| Compound | Symmetry | Functional | Result | lab value |
|---|---|---|---|---|
| barium chromium fluoride (BaCrF₄) | I4/mcm, No. 140 | r2SCAN+U | opposite-spin valence band edge below the VBM 3.67 eV; energy of the other spin channel's band edge above the conduction band minimum 0.22 eV | - |
| rubidium palladium bromide (Rb₃PdBr₆) | P2₁/c, No. 14 | r2SCAN+rVV10 | mean Bader basin volume V_Bader of Rb 28.8 Å^3; mean Bader basin volume V_Bader of Pd 15.4 Å^3; mean Bader basin volume V_Bader of Br 40.2 Å^3 | - |
| copper telluride (Cu₃Te₂) | P2₁/m, No. 11 | r²SCAN | N_3d(EF) of Cu in states/(eV·Cu atom) 0.19; N_5s(EF) of Te in states/(eV·Te atom) 0.011; N_5p(EF) of Te in states/(eV·Te atom) 0.62 | - |
| C₄H₆N₂O₇SSr | P1̄, No. 2 | r2SCAN+rVV10 | shortest O–H distance 0.97 angstrom; shortest C–O distance 1.25 angstrom; shortest C–N distance 1.33 angstrom; shortest N–S distance 1.61 angstrom; shortest Sr–O distance 2.50 angstrom | - |
| Mg₄Cu₃Au intermetallic | P4/mmm, No. 123 | r²SCAN | worst-axis ρ0λ 9.58 ×10⁻¹⁶ Ω m² | - |
| strontium niobium tungsten nitride (Sr₂NbWN₅) | Cmc2₁, No. 36 | r²SCAN | n(Nb 4d) per atom summed over filled states 3.0; mean energy of the filled niobium 4d states measured from the valence band edge -2.71 eV; n(W 5d) per atom summed over filled states 3.5; mean energy of the filled tungsten 5d states measured from the valence band edge -3.96 eV; n(N 2p) per atom summed over filled states 4.2; mean energy of the filled nitrogen 2p states measured from the valence band edge -2.16 eV | - |
| TiTaNi6 | P-6m2 | r²SCAN | shear elastic modulus 98.2 GPa; Young's modulus (Y) 258 GPa; ν 0.31; D_calc 10.3 g/cm3; hydrostatic bulk modulus 230 GPa; A^U 0.39 | - |
| C5H7AgO2 | P21/c | r2SCAN+rVV10 | electric field gradient (EFG) Vzz at silver nuclei -11.3 ×10²¹ V/m²; EFG asymmetry (Ag) 0.34 | - |
| Rh₅Ir₂Zn intermetallic | I4/mmm, No. 139 | r²SCAN | σ_abs/V for a small spherical nanoparticle in water at λ = 400–700 nm 8.0 μm²/μm³; σ_abs/V for a small spherical nanoparticle in water at λ = 700–1350 nm 1.7 μm²/μm³ | - |
| SnAg₂SbTe₄ | P2/m, No. 10 | r2SCAN+rVV10 | C46 8.8 GPa | - |
| Bi₂CmO₄Cl | P4/mmm, No. 123 | r²SCAN | shortest Bi–O distance 2.24 angstrom; Cm–O nearest-neighbor distance 2.44 angstrom; shortest Bi–Cl distance 3.41 angstrom | - |
| monoclinic AgAsS₂ | - | HSE | theoretical direct band gap 2.50 eV; theoretical electronic band gap Eg with SOC included 2.41 eV | band gap 1.95 eV (powder, diffuse reflectance absorption edge) |
| CrMgP₂O₇ | P2₁/c, No. 14 | r2SCAN+U | formation enthalpy -2.58 eV atom⁻¹ | - |
| barium manganese oxide (BaMn₂O₄) | P2₁/m, No. 11 | r2SCAN+U | C11 283 GPa; C12 55.1 GPa; C13 64.1 GPa; C22 110 GPa; C23 58.1 GPa; C33 217 GPa | - |
| titanium copper gallium nitride (Ti₄CuGaN₂) | P6̄m2, No. 187 | r²SCAN | CIE L* 76; CIE 1976 a* coordinate -1; CIELAB b* -2; CIELAB chroma C* 3 | - |
| Sc₂Mg₃Zr₃ intermetallic | Amm2, No. 38 | r²SCAN | Curie–Weiss temperature -2.3 K | - |